calcium carbonate in Pnma, -2% uniaxial strain along [001] / PET-MAD-S 1.6 (machine-learned potential) / mean atomic volume: 12 Å³/atom; vs experiment: unstrained CaCO3 (Pnma): volume 11.35 Å³/atom (diffraction)
NbTi3O8 in P63mc / optB86b-vdW (remark: doubtful) / density of electronic states g(E) within roughly 0.4 eV on either side of the Fermi level: 0.317 states/eV per atom
Li2MnO3 in C2/m / r²SCAN (remark: not the ground state) / maximum spin magnetic moment on a single atom: 2.677 μB; vs experiment: Li2MnO3 (monoclinic layered honeycomb, C2/m): ordered moment 2.29 μB (single crystal, for Mn, 10 K, single-crystal neutron diffraction)
hcp rhodium in P63/mmc / r²SCAN / min. optical phonon freq. at Γ (imag. as negative): 150.6 1/cm
HfFeGe in P-62m / PBEsol / mean atomic volume: 15 Å³/atom
potassium nonachlorodimolybdate(III) in P63/mmc / PBE / mean atomic volume: 28 Å³/atom; vs experiment: K3Mo2Cl9 (P63/m): volume 25.91 Å³/atom (diffraction)
Sr2ScBiO6 in C2/c, on the lattice of Sr2ScTaO6 / vdW-DF-cx / theoretical band-gap energy: 2.2 eV
rhombohedral antimony / PBEsol / cell length a: 4.314 angstrom / lattice parameter c: 11.03 angstrom / mass density: 6.826 g/cm³ / mean nearest-neighbour distance: 2.920 angstrom; vs experiment: a = 4.308, c = 11.274 Å (rhombohedral, 298 K), density 6.697 g/cm³ (hex)